PBEsol predicts that hexagonal NaCl (P6₃/mmc, hexagonal) (started as wurtzite) (remark: doubtful: it includes the strain energy of another functional's geometry) has an energy relative to the rocksalt structure of 52.01 meV/atom.

PBEsol predicts that Heusler LiPd2Ge (Fm-3m) has a lattice constant a of 5.997 Å, a density of 9.004 g/cm³ and a mean distance to the nearest neighbour of 2.597 Å. Experiment gives LiPd2Ge (Fm-3m) a = 6.008 Å (Heusler L21, 300 K, powder XRD).